Simulation summary

Cr [Im-3m]
functional: rev-vdW-DF2
lattice constant a: 2.840 angstrom
observed: a = 2.885 Å (293 K, X-ray diffraction)

pseudo-hollandite Cr5Se8Tl
functional: optB88-vdW
lattice constant a: 18.762 angstrom
b lattice parameter: 3.664 angstrom
unit-cell parameter c: 8.864 angstrom
lattice parameter β: 104.81 degrees
observed: a = 18.699, b = 3.594, c = 8.942 Å (diffraction, on the paper's own axes)

ZB AsGa
functional: LAK
lattice constant a: 5.758 angstrom
observed: a = 5.653 Å (300 K)

Ag7AsS6 [P213]
functional: PBE+D3
lattice constant a: 10.382 angstrom
observed: a = 10.475 Å (diffraction)

CeCu2Si2 [I4/mmm]
functional: HSE06+D3
lattice constant a: 4.024 angstrom
unit-cell parameter c: 9.782 angstrom
observed: a = 4.1, c = 9.91 Å (X-ray powder diffraction)

Th2S3 [Pnma]
functional: BEEF-vdW
lattice constant a: 10.918 angstrom
b lattice parameter: 3.942 angstrom
unit-cell parameter c: 10.988 angstrom
observed: a = 10.99, b = 3.96, c = 10.85 Å (diffraction, on the paper's own axes)

Bi2O5Sr2 [Pnma, No. 62]
functional: LAK
lattice constant a: 14.622 angstrom
b lattice parameter: 6.247 angstrom
unit-cell parameter c: 7.729 angstrom
observed: a = 14.307 Å (powder XRD, on the paper's own axes)

InNbO6Sr2 [P2_1/c, No. 14]
functional: RPBE
lattice constant a: 5.826 angstrom
b lattice parameter: 5.883 angstrom
unit-cell parameter c: 10.118 angstrom
lattice parameter β: 125.26 degrees
observed: a = 5.733, b = 5.748 Å (X-ray powder diffraction, on the paper's own axes)

rock-salt SrTe
functional: PBEsol
lattice constant a: 6.611 angstrom
observed: a = 6.66 Å (cF8)

orthoferrite FeO3Y
functional: BEEF-vdW
lattice constant a: 5.667 angstrom
b lattice parameter: 7.700 angstrom
unit-cell parameter c: 5.313 angstrom
observed: a = 5.576, b = 7.6, c = 5.28 Å (powder XRD, on the paper's own axes)

CsGeSe4Sm [P2_12_12_1, No. 19]
functional: r2SCAN+D4
lattice constant a: 6.752 angstrom
b lattice parameter: 7.099 angstrom
unit-cell parameter c: 18.392 angstrom
observed: a = 6.707, b = 7.067, c = 18.334 Å (298 K, diffraction, on the paper's own axes)

perovskite F3KMg [Pm-3m, No. 221]
functional: BEEF-vdW
lattice constant a: 4.098 angstrom
observed: a = 3.973 Å (perovskite, cubic or pseudocubic perovskite cell)

CsO6Os2 [Fd-3m, No. 227]
functional: RPBE
lattice constant a: 10.325 angstrom
observed: a = 10.149 Å (β-pyrochlore)

cubic perovskite BaO3Ti
functional: PBEsol
lattice constant a: 3.970 angstrom
observed: a = 3.98 Å (E2_1 (perovskite type))

A15 AuZr3
functional: r2SCANh
lattice constant a: 5.506 angstrom
observed: a = 5.482 Å (A15)

Cs3Sb2Br9 [P-3m1]
functional: PBE
lattice constant a: 8.151 angstrom
unit-cell parameter c: 9.960 angstrom
observed: a = 7.896, c = 9.699 Å (trigonal layered halide perovskite, synchrotron powder XRD)